DFT results

* face-centered cubic Pd: EAM (force field) modulus of rigidity (Hill average) 49.38 GPa, Young's modulus E in the Hill approximation 136.6 GPa, C11 232.8 GPa, C12 175.7 GPa, C44 71.29 GPa; vs observed: shear modulus = 43.44 GPa (fcc (A1)), Young's modulus = 117 GPa (99.5% purity), C11 = 222.13 GPa (single crystal, 293 K, ultrasonic), C12 = 177.1 GPa (single crystal, 293 K, ultrasonic), C44 = 71.37 GPa (single crystal, 293 K, ultrasonic)
* HfZr3Si4C8 (space group Cm): PET-MAD-S 1.6 (machine-learned potential) modulus of rigidity (Hill average) 51.74 GPa, Young's modulus E in the Hill approximation 140.7 GPa, highest Gamma-point phonon wavenumber of the calculated cell 891.7 cm^-1, E_mix (ref. HfSiC2 and ZrSiC2, both Cm) 5.643 meV atom⁻¹, VRH Poisson's ratio 0.360, longitudinal acoustic velocity (polycrystalline average) 6.631 km s⁻¹
* Hf2TiC3 (space group Cmmm): PET-MAD-S 1.6 (machine-learned potential) modulus of rigidity (Hill average) 177.3 GPa, Young's modulus E in the Hill approximation 420.4 GPa
* Zn2SiO4 (space group Pbam): rigid-ion Morse (force field) modulus of rigidity (Hill average) 92.53 GPa, Young's modulus E in the Hill approximation 240.7 GPa
* Ba4Zn2AsPBi2 (space group Cm): PET-OMat-S (machine-learned potential) modulus of rigidity (Hill average) 15.15 GPa, Young's modulus E in the Hill approximation 38.99 GPa, highest Gamma-point phonon wavenumber of the calculated cell 223.5 cm^-1, E_mix (ref. Ba2ZnAsBi and Ba2ZnPBi, both Ima2) -0.575 meV atom⁻¹, VRH Poisson's ratio 0.287, longitudinal acoustic velocity (polycrystalline average) 2.966 km s⁻¹
* HfSn5C6 (space group P31m): PET-MAD-S 1.6 (machine-learned potential) modulus of rigidity (Hill average) 75.26 GPa, Young's modulus E in the Hill approximation 190.7 GPa, highest Gamma-point phonon wavenumber of the calculated cell 682.4 cm^-1, VRH Poisson's ratio 0.267, longitudinal acoustic velocity (polycrystalline average) 5.702 km s⁻¹, speed of sound (shear waves, polycrystal) 3.217 km s⁻¹
* ZrTiN (space group Cmmm): SevenNet-l3i5 (machine-learned potential) modulus of rigidity (Hill average) 48.58 GPa, Young's modulus E in the Hill approximation 134.0 GPa
* InAlSb2 (space group P-4m2): PET-MAD-S 1.6+D3(BJ) (machine-learned potential) modulus of rigidity (Hill average) 22.34 GPa, Young's modulus E in the Hill approximation 58.01 GPa, C11 82.98 GPa, C12 23.34 GPa, C13 37.97 GPa, C33 66.76 GPa
* Mg2SiGeO6 (space group Cm): MACE-MPA-0+D3(BJ) (machine-learned potential) modulus of rigidity (Hill average) 57.63 GPa, Young's modulus E in the Hill approximation 154.3 GPa, highest Gamma-point phonon wavenumber of the calculated cell 909.0 cm^-1, E_mix (ref. MgSiO3 and MgGeO3, both C2/m) 9.184 meV atom⁻¹, VRH Poisson's ratio 0.339, longitudinal acoustic velocity (polycrystalline average) 7.498 km s⁻¹
* MnSnO3 (space group R32): rigid-ion Morse (force field) (remark: not the ground state) modulus of rigidity (Hill average) 71.02 GPa, Young's modulus E in the Hill approximation 183.2 GPa, C11 234.0 GPa, C12 100.3 GPa, C13 95.92 GPa, C33 256.3 GPa
* CsCl (space group Pm-3m): PET-MAD-S 1.6 (machine-learned potential) modulus of rigidity (Hill average) 23.62 GPa, Young's modulus E in the Hill approximation 54.45 GPa, C11 57.74 GPa, C12 10.32 GPa, C44 23.56 GPa, VRH Poisson's ratio 0.153; vs observed: shear modulus = 10.14 GPa (CsCl type, 286 K, Hill average from single-crystal constants, ultrasonic pulse), Young's modulus = 25 GPa, C11 = 36.44 GPa (single crystal, 298 K), C12 = 8.848 GPa (300 K), C44 = 8.08 GPa (single crystal, 300 K), Poisson's ratio = 0.27 (cubic, polycrystal, 293 K)
* cubic CaTiO3 (space group Pm-3m): DFT-LDA modulus of rigidity (Hill average) 117.2 GPa, Young's modulus E in the Hill approximation 295.6 GPa, C11 402.3 GPa, C12 108.1 GPa, C44 100.6 GPa; vs observed: CaTiO3 (perovskite, Pnma): shear modulus = 104 GPa
* Hf2TiS3Se3 (space group P3m1): MACE-MPA-0+D3(BJ) (machine-learned potential) modulus of rigidity (Hill average) 24.54 GPa, Young's modulus E in the Hill approximation 59.56 GPa, C11 128.6 GPa, C12 24.52 GPa, C13 8.55 GPa, C33 34.92 GPa
* NiAgIn (space group P3m1): MACE-MPA-0 (machine-learned potential) modulus of rigidity (Hill average) 23.88 GPa, Young's modulus E in the Hill approximation 66.47 GPa, C11 166.1 GPa, C12 92.92 GPa, C13 66.26 GPa, C33 143.8 GPa
* L12 Ag3Au (space group Pm-3m): PET-MAD-S 1.6 (machine-learned potential) modulus of rigidity (Hill average) 29.00 GPa, Young's modulus E in the Hill approximation 78.97 GPa, mixing energy relative to Au and Ag in the Fm-3m structure -44.98 meV atom⁻¹
* Ga2TeSe (space group P3m1): PET-OMat-S+D3(BJ) (machine-learned potential) modulus of rigidity (Hill average) 17.94 GPa, Young's modulus E in the Hill approximation 44.45 GPa, C11 78.72 GPa, C12 21.96 GPa, C13 10.26 GPa, C33 35.65 GPa
* NbZrCN (space group P3m1): SevenNet-l3i5 (machine-learned potential) modulus of rigidity (Hill average) 139.2 GPa, Young's modulus E in the Hill approximation 358.1 GPa, C11 454.3 GPa, C12 190.6 GPa, C13 184.9 GPa, C33 491.6 GPa
* Cd5S2SeTe2 (space group R3m): SevenNet-l3i5 (machine-learned potential) modulus of rigidity (Hill average) 13.60 GPa, Young's modulus E in the Hill approximation 36.75 GPa, C11 62.59 GPa, C12 32.82 GPa, C13 27.72 GPa, C33 68.26 GPa
* AlGa2N3 (space group Cmc21): r²SCAN+D3(BJ) modulus of rigidity (Hill average) 120.3 GPa, Young's modulus E in the Hill approximation 302.0 GPa, E_mix (ref. AlN and GaN, both P63mc) 1.487 meV atom⁻¹, VRH Poisson's ratio 0.255, calculated Vickers hardness (empirical relation) 18.16 GPa, longitudinal acoustic velocity (polycrystalline average) 8.335 km s⁻¹
* Al3GaSb3As (space group R3m): DFT (PBEsol) modulus of rigidity (Hill average) 31.47 GPa, Young's modulus E in the Hill approximation 79.74 GPa, highest Gamma-point phonon wavenumber of the calculated cell 338.2 cm^-1, E_mix (ref. Al3GaSb4 and Al3GaAs4, both P-43m) 22.54 meV atom⁻¹
* Ge5Si7 (space group R3): MACE-MPA-0 (machine-learned potential) modulus of rigidity (Hill average) 47.88 GPa, Young's modulus E in the Hill approximation 120.4 GPa, C11 147.6 GPa, C12 55.75 GPa, C13 39.60 GPa, C33 181.1 GPa
* BaEuO2 (space group P4/mmm): DFT (PBE) modulus of rigidity (Hill average) 44.89 GPa, Young's modulus E in the Hill approximation 113.1 GPa, largest local spin magnetic moment μ_spin 6.683 μ_B, VRH Poisson's ratio 0.260, longitudinal acoustic velocity (polycrystalline average) 4.453 km s⁻¹, speed of sound (shear waves, polycrystal) 2.537 km s⁻¹
* MgZn3O4 (space group Pm-3m): PET-OMat-S (machine-learned potential) modulus of rigidity (Hill average) 71.05 GPa, Young's modulus E in the Hill approximation 185.2 GPa, E_mix (ref. MgO and ZnO, both Fm-3m) -5.501 meV atom⁻¹, VRH Poisson's ratio 0.304, longitudinal acoustic velocity (polycrystalline average) 6.561 km s⁻¹, speed of sound (shear waves, polycrystal) 3.484 km s⁻¹
* GaB3P4 (space group P-43m): DFT (PBEsol) modulus of rigidity (Hill average) 112.5 GPa, Young's modulus E in the Hill approximation 265.9 GPa, highest Gamma-point phonon wavenumber of the calculated cell 710.3 cm^-1, E_mix (ref. BP and GaP, both F-43m) 208.1 meV atom⁻¹, VRH Poisson's ratio 0.182, calculated Vickers hardness (empirical relation) 16.99 GPa
* Hf3Zr2N5 (space group C2/m): PET-MAD-S 1.6 (machine-learned potential) modulus of rigidity (Hill average) 132.7 GPa, Young's modulus E in the Hill approximation 331.0 GPa, VRH Poisson's ratio 0.248, longitudinal acoustic velocity (polycrystalline average) 5.984 km s⁻¹, speed of sound (shear waves, polycrystal) 3.466 km s⁻¹, θ_D^el 502.4 K
* InAl3C3 (space group P-6m2): PET-OMAD-S (machine-learned potential) modulus of rigidity (Hill average) 37.06 GPa, Young's modulus E in the Hill approximation 101.3 GPa, C11 209.7 GPa, C12 135.8 GPa, C13 43.75 GPa, C33 277.9 GPa
* YLuSi2O7 (space group C2): MACE-MPA-0 (machine-learned potential) modulus of rigidity (Hill average) 63.67 GPa, Young's modulus E in the Hill approximation 166.1 GPa, highest Gamma-point phonon wavenumber of the calculated cell 1039 cm^-1, E_mix (ref. Lu2Si2O7 and Y2Si2O7, both C2/m) -0.733 meV atom⁻¹, VRH Poisson's ratio 0.305, longitudinal acoustic velocity (polycrystalline average) 6.737 km s⁻¹
* Co5Cu (space group P-62m): EAM (force field) modulus of rigidity (Hill average) 65.62 GPa, Young's modulus E in the Hill approximation 175.3 GPa, C11 259.0 GPa, C12 149.3 GPa, C13 112.1 GPa, C33 335.4 GPa
* Nb8As7P (space group P1): PET-OMAD-S (machine-learned potential) modulus of rigidity (Hill average) 77.38 GPa, Young's modulus E in the Hill approximation 199.6 GPa, highest Gamma-point phonon wavenumber of the calculated cell 353.2 cm^-1, E_mix (ref. NbP and NbAs, both I41md) 2.298 meV atom⁻¹
* Pt4Pd (space group C2/m): PET-MAD-S 1.6 (machine-learned potential) modulus of rigidity (Hill average) 33.94 GPa, Young's modulus E in the Hill approximation 96.47 GPa
* MnGaSn (space group P4/nmm): MACE-MPA-0 (machine-learned potential) modulus of rigidity (Hill average) 36.93 GPa, Young's modulus E in the Hill approximation 91.03 GPa, C11 102.1 GPa, C12 28.81 GPa, C13 33.56 GPa, C33 116.4 GPa
* Co3NiHfZrSi4 (space group P2): MACE-MPA-0 (machine-learned potential) modulus of rigidity (Hill average) 95.34 GPa, Young's modulus E in the Hill approximation 243.4 GPa, highest Gamma-point phonon wavenumber of the calculated cell 469.0 cm^-1, E_mix (ref. Co4HfZrSi4 and Ni4HfZrSi4, both Cmmm) 4.697 meV atom⁻¹, VRH Poisson's ratio 0.276, longitudinal acoustic velocity (polycrystalline average) 6.389 km s⁻¹